At the HSE12s level, CePd2Al3In5 in Cm shows a N(E) within ~0.4 eV of E_F of 0.218 states/eV per atom, a spin polarization P close to the Fermi level of -0.16 % and a maximum local spin moment of 1.015 μB. At the r²SCAN level, Mg2CdO3 in #9 shows an average volume per atom of 13.1 Å3/atom. At the r²SCAN level, Au at the Pt position (Au(Pt)) (site 2 of 2) in PtSi3As2 in #1 (1 in 6) shows a substitution energy of 2.35 eV. According to r²SCAN, Be at the Au position (Be(Au)) in L12 Au3Cu (1 in 24) has a substitution energy of 0.28 eV. At the HSE06 level, a Ti3Se(010) slab in #63 (9.4 Å film) shows an E_vac − E_F of 3.67 eV. At the HSE06+D3(BJ) level, Si at the Ga position (Si(Ga)) in ordered In0.75Ga0.25Te0.25Se0.75 in #160 (1 in 4) shows a computed width of the largest electronic gap close to E_F of 0.360 eV and a computed E_LUMO − E_HOMO of 0.000 eV. At the EAM (force field) level, a Ta3Mo8(001) slab in #12 (11.9 Å film) shows a γ_surf of 2.78 J m⁻². In experiments on GeBi4Te7 (P-3m1), the band gap is 0.21 eV (powder, temperature dependence of resistivity in the intrinsic region). According to LDA, GeBi4Te7 in #164 has a computed width of the largest electronic gap close to E_F of 0.240 eV and a computed E_LUMO − E_HOMO of 0.240 eV. At the r2SCAN+D3(BJ)-ATM level, Hg at the Cd position (Hg(Cd)) (site 7 of 7) in Cd7Se5Te2 in #160 (1 in 21) shows a substitution energy of 0.95 eV. At the r²SCAN level, a neutral Al-on-Y antisite defect (Al(Y)) in Mg3Y3PdCuAl in #143 (27-atom cell) shows a mean radial shift ⟨Δr⟩ of the defect's first neighbours (negative if inward) of -0.134 Å and a maximum atomic displacement in the host lattice of 0.496 Å. At the MACE-MPA-0 (machine-learned potential) level, P at the S position (P(S)) in PdAsS in #198 (1 in 8) shows a substitution energy of 0.05 eV. At the SCAN+rVV10 level, HgGe2S2 in R-3m shows a computed E_g^dir of 0.906 eV.